Computed values

Na2NiGa6Al20O41 (space group C2/m) by HSE -> calculated VBM–CBM gap 2.8 eV
As2Ge3Sr16Te7 (space group P1) by HSE -> calculated VBM–CBM gap 1.6 eV
Sn2Nb2O7 (tin niobium oxide) (space group C2/c) by HSE -> calculated VBM–CBM gap 3.0 eV; vs experiment: Sn2Nb2O7 (Fd-3m): band gap 2.3 eV (powder, diffuse reflectance absorption edge)
Bi12ZnGa11O48 (space group Cmmm) by HSE -> calculated VBM–CBM gap 0.6 eV
Ba2H2O4 (space group C2/m) by HSE -> calculated VBM–CBM gap 4.9 eV
Li2HgSiO4 (space group Pmn21) by HSE -> calculated VBM–CBM gap 3.0 eV
CsAlTe2 (cesium aluminum telluride) (space group C2/c) by HSE -> calculated VBM–CBM gap 2.9 eV
Bi2C2KNa2O13RbSi2 (space group P1) by r2SCAN+rVV10 -> calculated VBM–CBM gap 4.2 eV
Ge3Te2Se (space group P-3m1) by HSE -> calculated VBM–CBM gap 0.4 eV
K2CuVSe4 (potassium copper vanadium selenide) (space group Fddd) by DD-r2SCANH with spin-orbit coupling -> calculated VBM–CBM gap 1.7 eV
ordered Hg0.2Cd0.8Se (space group P3m1) by HSE -> calculated VBM–CBM gap 0.9 eV
Al16Li16S2Se37Zn8 (space group P1) by r2SCAN+rVV10 -> calculated VBM–CBM gap 2.8 eV